Simulation summary

- zinc-blende ZnS (F-43m), under uniaxial strain of +0.75% in the [111] direction: DFT-PBEsol modulus of rigidity (Hill average) 34.56 GPa, aggregate Young's modulus Y (VRH) 90.39 GPa, energy difference ΔE with respect to the unstrained lattice 0.219 meV atom⁻¹, Poisson's ratio (Hill) 0.308, longitudinal sound velocity v_l (polycrystalline) 5.440 km s⁻¹; vs experiment: unstrained ZnS (F-43m): Young's modulus 87.6 GPa; unstrained ZnS (sphalerite, F-43m): shear modulus 31.5 GPa (298 K, isotropic average), longitudinal speed of sound 5.36 km/s; unstrained ZnS (zincblende, F-43m): Poisson's ratio 0.318 (polycrystal, CVD multispectral grade)
- tetragonal Al4P3As (P-4m2): GFN1-xTB (tight binding) modulus of rigidity (Hill average) 35.47 GPa, aggregate Young's modulus Y (VRH) 90.93 GPa, elastic modulus C11 124.8 GPa, elastic modulus C12 29.93 GPa, elastic modulus C13 53.92 GPa, elastic modulus C33 100.2 GPa
- zinc-blende tin monocarbide: PET-OMAD-S (machine-learned potential) modulus of rigidity (Hill average) 80.35 GPa, aggregate Young's modulus Y (VRH) 199.4 GPa, elastic modulus C11 199.5 GPa, elastic modulus C12 92.60 GPa, elastic modulus C44 105.6 GPa, maximum zone-centre vibrational frequency of the computational cell 627.0 1/cm
- zinc-blende gallium(III) antimonide, -0.75% isotropic strain within the (110) plane: DFT-PBEsol modulus of rigidity (Hill average) 31.37 GPa, aggregate Young's modulus Y (VRH) 79.06 GPa, energy difference ΔE with respect to the unstrained lattice 1.269 meV atom⁻¹, Poisson's ratio (Hill) 0.260, longitudinal sound velocity v_l (polycrystalline) 4.138 km s⁻¹, transverse acoustic velocity v_T in polycrystalline form 2.357 km s⁻¹; vs experiment: unstrained GaSb (F-43m): shear modulus 34.2 GPa (isotropic average of measured elastic constants), Young's modulus 85 GPa (polycrystal, 298 K), longitudinal speed of sound 4.3 km/s, transverse speed of sound 2.52 km/s; unstrained GaSb (sphalerite, F-43m): Poisson's ratio 0.3